DFT results

[DFT-PBE] O1 Pt2 (space group P-3m1): volume = 13.6 Å³/atom
[DFT-PBE] C5 Si3 Ta2 (space group P3m1): volume = 12.0 Å³/atom
[PET-OMAD-S (machine-learned potential)] antimony (space group P6/mmm): volume = 28.1 Å³/atom [expt.: Sb (R-3m): volume = 29.96 Å³/atom (4 K, diffraction)]
[DFT-PBE] CuAu-ordered InGaSb2 (space group P-4m2), +1.2% uniaxial strain along [100]: volume = 33.9 Å³/atom
[DFT-PBEsol] Fe1 Mn1 Ni1 Pt1 (space group P4mm): volume = 12.6 Å³/atom
[DFT-PBEsol] Al1 B2 N3 (space group Cm): volume = 8.7 Å³/atom
[DFT-PBE] Co1 Ga1 S7 Tb3 (space group P6_3): volume = 20.4 Å³/atom [expt.: volume = 20.37 Å³/atom (173 K, diffraction)]
[DFT-PBE] Co1 Fe1 Li2 P2 (space group P-4m2), +1% (001) biaxial strain: volume = 13.3 Å³/atom
[DFT-PBEsol] GdCo5 (space group P6/mmm) (remark: not the ground state): volume = 13.2 Å³/atom [expt.: volume = 14.12 Å³/atom (diffraction)]
[DFT-PBEsol] Al1 Ge2 O6 Ta1 (space group Fm-3m): volume = 11.2 Å³/atom
[rVV10] AlInAs2 (space group P-3m1), at 3 GPa: volume = 24.7 Å³/atom
[DFT-PBEsol] SrPt2As2 (space group P4/nmm), -2.4% biaxial strain in the (100) plane: volume = 19.3 Å³/atom
[rSCAN] CoPdGe2 (space group Pmn21), +1.5% uniaxial strain along [100]: volume = 14.5 Å³/atom
[DFT-r2SCAN] ordered PbS0.25Se0.25Te0.5 (space group P3m1): volume = 39.3 Å³/atom
[CHGNet 0.3.0 (machine-learned potential)] ordered Ga0.5Al0.5P0.75As0.25 (space group Amm2): volume = 21.4 Å³/atom
[DFT-PBE] Ba1 Li2 Mg1 O8 P2 (space group P-3): volume = 11.5 Å³/atom